DFT results

crystal	space group	method	bulk modulus [GPa]	experiment
lithium aluminum disulfide	P-4m2	r2SCAN+rVV10	55	-
indium(III) selenide	Cc	r2SCAN+rVV10	28	In2Se3 (beta' (monoclinic, layered), C2/m): bulk modulus = 41.7 GPa (powder, synchrotron XRD in diamond anvil cell)